Computed values

Within PET-OMat-S (machine-learned potential), PdNi2B (space group Cmcm) is found to have a K0 of 200 GPa.

Within PET-OMat-S+D3(BJ) (machine-learned potential), SrCaGe (space group F-43m) is found to have a K0 of 32 GPa.

Within GGA-PBEsol, wurtzite AlAs (space group P63mc) is found to have a K0 of 72 GPa. In experiments on AlAs (F-43m), the bulk modulus is 74 GPa (X-ray diffraction in a diamond anvil cell).

Within r²SCAN, Ge7Sb (space group R3m) (remark: doubtful: the cell is unstable against strain in DFT) is found to have a K0 of 73 GPa.

CsRb2Ag3P2 (space group R-3m) was studied in GGA-PBEsol, where its K0 equals 26 GPa.

Within rev-vdW-DF2, Bi4Te4SO (space group P2/m) is found to have a K0 of 33 GPa.

Within GGA-PBEsol, InSbSnS (space group R3m) is found to have a K0 of 35 GPa.

Fe5Co2Pd2Ni (space group P4/mmm) was studied in SevenNet-l3i5 (machine-learned potential), where its K0 equals 142 GPa.